First-principles data

When SnSiO4 (space group P21) is calculated with PBE, the unit-cell edge length a is 5.323 Å, the unit cell dimension b is 8.976 Å, the c-axis length is 5.400 Å, the crystallographic density D_x is 3.118 g/cm^3, the average nearest-neighbor distance ⟨d_NN⟩ is 1.684 Å and the lattice parameter β (conventional cell) is 119.5 deg. We ran PBEsol on Ga substituting for Sn (site 1 of 2) in PbSn4Se5 (space group I4/mmm) (25% Ga) and found that its unit-cell edge length a is 4.168 Å, its c-axis length is 29.60 Å, its average of the 6 shortest interatomic distances from the doping site is 2.924 Å and its volumetric strain based on volume per atom is -3.712 %. We ran PBE on magnesium at the zinc position in wurtzite ZnTe ((0001)-oriented, in-plane biaxial strain of +0.8%, 1 of 18 sites doped) and found that its unit-cell edge length a is 4.395 Å, its c-axis length is 7.174 Å, its average of the 4 shortest interatomic distances from the doping site is 2.789 Å and its volumetric strain based on volume per atom is 0.436 %. When tin at the silicon position in PdSi (space group P213) (1/16 substitution) is calculated with r²SCAN, the unit-cell edge length a is 4.881 Å, the average of the 13 shortest interatomic distances from the doping site is 2.905 Å and the volumetric strain based on volume per atom is 2.265 %. When Nb2CN (space group P-3m1) is calculated with PBEsol, the unit-cell edge length a is 3.010 Å, the c-axis length is 5.420 Å, the crystallographic density D_x is 8.272 g/cm^3, the average nearest-neighbor distance ⟨d_NN⟩ is 2.196 Å and the minimum distance between any two atoms is 2.188 Å. We ran PBE on Li2CuW2O8 (space group P-1) and found that its unit-cell edge length a is 5.092 Å, its unit cell dimension b is 5.475 Å, its c-axis length is 5.972 Å, its crystallographic density D_x is 6.503 g/cm^3, its average nearest-neighbor distance ⟨d_NN⟩ is 1.888 Å and its avg. distance from Li to its 5 NNs is 2.073 Å. In the lab, it shows a = 4.962, b = 5.492, c = 5.884 Å (powder XRD, on the paper's own axes). When PbSnSSe (space group R3m) is calculated with PBE, the unit-cell edge length a is 4.265 Å, the c-axis length is 21.00 Å, the crystallographic density D_x is 6.578 g/cm^3, the average nearest-neighbor distance ⟨d_NN⟩ is 2.958 Å and the minimum distance between any two atoms is 2.946 Å. We ran PBE on Cu2O (space group Cmme) (under +2.4% of biaxial strain in the (110) plane) (remark: doubtful) and found that its unit-cell edge length a is 5.840 Å.